DFT results

Crystal & Space group & Functional & Volume [Å³ per atom] & expt. \\
\hline
Ni3GeO5 & No. 166 & r²SCAN+U & 9.9 & - \\
TcAu2Tl5 & P4/nmm & r²SCAN & 25.5 & - \\
HfSe & No. 62 & r²SCAN+rVV10 & 19.6 & - \\
Nb12Mn3Sn & No. 202 & r²SCAN & 17.6 & - \\
Cr2SiO4 & No. 70 & r²SCAN & 10.9 & volume = 10.89 Å³/atom (diffraction) \\
marcasite LiO2 & No. 58 & r²SCAN+rVV10 & 8.8 & volume = 9.61 Å³/atom (diffraction) \\
Mg6Ni4Mn5O20 & No. 5 & r²SCAN+U & 10.3 & - \\
CoAl2Si & No. 12 & r²SCAN & 13.7 & - \\
Al2Ge & No. 71 & r²SCAN & 16.7 & - \\
V5WO15 & Cm & SCAN & 12.7 & - \\
L12 FeNi3 & - & r²SCAN & 10.8 & volume = 11.14 Å³/atom (diffraction) \\
MgGeO2(OH)2 & Cm & HSE06+D3 & 7.6 & - \\
Co2GeO5 & No. 12 & r²SCAN+U & 10.9 & - \\
MoIrAl3 & P-3m1 & r²SCAN & 16.9 & - \\
PdSi6 & No. 63 & r²SCAN & 20.6 & - \\
Ca3Ga3As4 & P2/m & r²SCAN & 23.8 & - \\